Computed values

crystal, space group, expt., theory, remark, result
NaZnAs, P4/nmm, -, r2SCANh, -, calculated lowest direct bandgap 1.45 eV; D_calc 4.49 g cm⁻³; signed distance to the hull of all other phases (positive above) -97 meV atom⁻¹
LiBaBr₃, R3̄c, -, r2SCAN+rVV10, -, D_calc 4.57 g cm⁻³; signed distance to the hull of all other phases (positive above) 46 meV atom⁻¹; cohesive energy 3.84 eV per atom
Ba₂Gd₂Co₄O₁₁, Pmmm, -, r2SCAN meta-GGA, -, E_f -2.26 eV per atom
Ra₂FePdO₆, R3m, -, r2SCAN+U, the magnetic order is undecided, total magnetic moment per atom 0.40 Bohr magnetons per atom
CsNiCrF₆, Imma, -, r2SCAN meta-GGA, -, D_calc 4.37 g cm⁻³; signed distance to the hull of all other phases (positive above) -29 meV atom⁻¹; cohesive energy 4.45 eV per atom
BiInSe₃, R3m, "BiInSe3 (alloy, R-3m): band gap = 0.85 eV (film, optical)", HSE06 hybrid DFT, -, calculated Eg 1.06 eV
Li18Ge4O17, I-4, -, r2SCAN meta-GGA, -, calculated Eg 4.83 eV
Zr₅FeAl₂, I4/mcm, -, r2SCAN meta-GGA, -, E_f -0.27 eV per atom
Tl2CO3, C2/m, formation enthalpy = -700 kJ/mol (298 K), r2SCAN meta-GGA, -, E_f -1.23 eV per atom
Sr₂CoMnO₅, Cm, -, r2SCAN meta-GGA, -, mean atomic volume 12.8 Å³/atom
colquiriite-type lithium strontium hexafluoroaluminate, -, -, GGA-PBE, -, mean atomic volume 13.2 Å³/atom
CaHg₄F₁₀, R3̄m, -, r2SCAN+rVV10, -, mean atomic volume 13.9 Å³/atom
wurtzite magnesium selenide, -, "MgSe (zinc blende, F-43m): band gap = 4.05 eV (300 K)", HSE06 hybrid DFT, -, calculated Eg 3.68 eV
magnesium dititanate, Cmcm, "linear thermal expansion coefficient = 10.2 10⁻⁶/K (pseudobrookite, 298 to 873 K, in situ neutron powder diffraction)", "PET-OMat, quasi-harmonic to first order, on a structure that the potential relaxed and DFT didn't", -, "αL (directional avg., 300 K, ML potential) 9.0 ppm/°C; mean linear thermal expansion coefficient from 300 to 1000 K predicted by a machine-learning potential 10.7 ppm/°C; Grüneisen γ (300 K, ML potential) 1.56; αV KT (300 K, ML potential) 4.14 MPa/K; a-axis CTE at 300 K (MLIP) 2.2 ppm/°C; linear thermal expansivity parallel to b at T = 300 K (machine-learned force field) 12.3 ppm/°C"
NbVOF₅, P1, -, r2SCAN+U, -, E_f -3.20 eV per atom
barium fluorozirconate, Fm3̄m, -, r2SCAN meta-GGA, -, E_f -4.09 eV per atom